First-principles data

compound & symmetry & system & method & remark & result & expt. \\
\hline
Ti$_{3}$MgBi$_{2}$Sr$_{2}$O$_{12}$ & C2 & - & r²SCAN & - & net magnetic moment μ 0.0 Bohr magnetons per atom & - \\
Mg$_{4}$P$_{6}$ON$_{12}$ & I$\bar{4}$3m & - & r²SCAN & - & theoretical electronic band gap 4.4 eV & - \\
barium calcium nickel hydride BaCaNi$_{2}$H$_{6}$ & Fm$\bar{3}$m & - & GGA-PBEsol & - & net magnetic moment μ 0.0 Bohr magnetons per atom & - \\
rhombohedral lanthanum tungsten nitride & - & - & HSE & - & theoretical electronic band gap 2.0 eV & band gap 1.2 eV (powder) \\
LaAgTi2O6 & R32 & - & r²SCAN & - & theoretical electronic band gap 1.7 eV & - \\
ZnMg$_{3}$Ge$_{4}$As$_{8}$ & P$\bar{4}$ & - & r2SCAN+rVV10 & - & crystallographic density D$_{x}$ 4.46 g/cm^3; energy above the convex hull of competing phases 19 meV/atom; energy of cohesion 3.29 eV atom⁻¹ & - \\
scandium ruthenium silicide Sc$_{2}$RuSi & Fm$\bar{3}$m & spin-orbit: if heavy & r²SCAN & - & electrical resistivity due to phonon scattering at 300 K in the direction of highest conductivity (r²SCAN plus any spin-orbit coupling correction) 32.50 μΩ·cm; maximum-to-minimum directional resistivity ratio from r2SCAN with any spin-orbit coupling correction 1.00; r2SCAN Ziman electron-phonon resistivity at 77 K, SOC-corrected where applicable 6.09 μΩ·cm; relative increase in electron-phonon resistivity with temperature at 300 K in r²SCAN (spin-orbit correction included, if any) 0.354 % per K; Drude relaxation time at 300 K 9.3 fs; ħω_p (r²SCAN) 4.02 eV & - \\
mercury rhenium oxide Hg$_{2}$ReO$_{5}$ & P$\bar{1}$ & (001) facet & r²SCAN & - & surface energy σ 0.2 J m⁻² & - \\
Li4Al8Nb3VN16 & P21 & - & r2SCAN, at 0 K, by one route & - & spontaneous polarisation 120.8 μC/cm2 & - \\
sodium iridium selenide NaIrSe$_{2}$ & P$\bar{3}$m1 & temperature: 300 & PET-OMat, anharmonic (SCPH), on a structure that the potential relaxed and DFT didn't & - & static frequency of the softest supercell mode at 300 K from SCPH with an MLIP 27 1/cm; static frequency of the softest cell-doubling mode at 300 K (SCPH, machine-learned potential) 27 1/cm; static-limit frequency of the softest q = 0 optical phonon (if polar) at 300 K from SCPH with a machine-learned force field 105 1/cm; degree of anharmonicity at 300 K with zero-point vibrations included (SCPH, ML potential) 0.19; SCPH phonon free energy at 300 K using a machine learning interatomic potential -24.6 meV/atom; lowest temperature of dynamical stability from SCPH with an MLIP 0.0 K & - \\
Bi$_{2}$AlGa$_{2}$InSb$_{2}$ & Pmm2 & - & r²SCAN & - & formation energy from the elements -0.1 eV atom⁻¹ & - \\
mercury cadmium sulfide HgCdS$_{2}$ & I$\bar{4}$2d & - & r2SCAN+rVV10 & - & B$_{0}$ 62 GPa & - \\
Mg6CdO7 & R-3m & temperature: 300 & Boltzmann equation in r2SCAN & - & r2SCAN BTE lattice thermal conductivity at 300 K, averaged over x, y and z 14.73 W/mK; average frequency-normalised phonon broadening at 300 K at the r2SCAN level 1.2 %; off-diagonal share of the lattice thermal conductivity at 300 K from r2SCAN Boltzmann transport 9.34 % & - \\
lead bismuth indium sulfide Pb$_{2}$BiIn$_{3}$S$_{8}$ & C2/m & - & r²SCAN & - & high-frequency dielectric constant 9.42; min. optical phonon freq. 23 1/cm; top of the phonon spectrum at Γ with the LO–TO correction applied 303 1/cm; largest principal refractive index 3.20; average transverse effective charge of indium 4.25 e & - \\
silver monoiodide & F$\bar{4}$3m & - & Meep, on r2SCAN with the gap of HSE06 & - & WGP ER (λ = 193 nm) 37.9 dB; wire grid polarizer transmission (193 nm) 21 % & - \\
Ca$_{2}$SrGeS$_{4}$ & Cm & - & r2SCAN+rVV10 & - & B$_{0}$ 52 GPa & - \\
scandium orthoniobate & P2$_{1}$2$_{1}$2 & - & r²SCAN & - & average volume per atom 12 Å³/atom & - \\
GaLiGe$_{2}$Si$_{5}$As$_{2}$ & P3m1 & - & r2SCAN+rVV10 & - & κ-weighted median phonon MFP (r2SCAN, BTE, 300 K) 64.8 nm; four-phonon scattering rate of heat-carrying phonons normalized to their total rate at 300 K (Boltzmann equation, r2SCAN functional) 9.1 % & - \\
trigermanium tetranitride & I$\bar{4}$3d & (310) facet & r²SCAN & - & surface energy σ 2.3 J m⁻² & - \\
sodium copper vanadium oxide NaCu$_{2}$VO$_{4}$ & Pmn2$_{1}$ & - & r2SCAN+U & - & B$_{0}$ 85 GPa & - \\
HgLi$_{2}$SiSe$_{4}$ & P$\bar{4}$2m & - & r2SCAN+rVV10 & - & modulus of elasticity in shear 15 GPa; modulus of elasticity 40 GPa & - \\
ordered ReGa₀.₅Al₀.₅Si & P4mm & - & HSEsol & - & theoretical direct band gap 1.45 eV; theoretical band-gap energy (incl. SOC) 0.73 eV; crystallographic density D$_{x}$ 10.97 g/cm^3; energy above the convex hull of competing phases -7 meV/atom & - \\
sodium indium telluride NaInTe$_{2}$ & I4/mcm & - & r2SCAN+rVV10 & - & crystallographic density D$_{x}$ 5.29 g/cm^3; energy above the convex hull of competing phases -20 meV/atom; energy of cohesion 2.93 eV atom⁻¹ & - \\
platinum tin oxide Pt$_{3}$SnO$_{8}$ & P2$_{1}$/c & temperature: 900, bands: hse06, carriers: electrons, doping: 19 & phonons at Γ and the response to a field (r2SCAN) & - & total (electronic + ionic) dielectric constant passed to AMSET 12.9; effective polar phonon energy 48 meV & - \\
LiFe3AlSi3N8 & P-4 & - & r²SCAN & the magnetic order is undecided & site magnetic moment (max.) 3.34 μ_B; magnetization 0.00 T; absolute value of the spin polarization at E$_{F}$ 0.00 %; lowest energy among non-FM spin configurations, referenced to FM -240 meV per magnetic atom & - \\
TiMo2ZnC2 & P63/mmc & spin-orbit: if heavy & r²SCAN & - & r2SCAN resistivity of a square wire of width 8 nm at 300 K, including any spin-orbit correction 57.9 μΩ·cm & - \\
lithium barium rhenium hydride LiBa$_{2}$ReH$_{6}$ & Fm$\bar{3}$m & - & Meep, on r2SCAN with the gap of HSE06 & - & WGP ER (λ = 193 nm) 37.8 dB; wire grid polarizer transmission (193 nm) 20 % & - \\
hafnium tantalum phosphide HfTaP$_{2}$ & Imm2 & - & r²SCAN & the magnetic order is undecided & net magnetic moment μ 0.1 Bohr magnetons per atom & - \\
Ag2InGaTe2Se2 & P1 & - & r2SCAN's bands fitted to HSE06's (with spin-orbit coupling) & - & SOC-included HSE06 gap of the input bands 0.94 eV & - \\
lanthanum rhodium carbide LaRhC & P4$_{2}$/mmc & (101) facet & r²SCAN & - & work function 2.8 eV & - \\
indium gallium telluride InGaTe$_{2}$ & Pm & - & strained cells' stresses (r2SCAN+rVV10) & - & longitudinal modulus M passed to AMSET 44 GPa & - \\
Ni-Pd compound Ni$_{3}$Pd$_{4}$ & C2/m & - & r²SCAN & - & formation energy from the elements 0.0 eV atom⁻¹ & - \\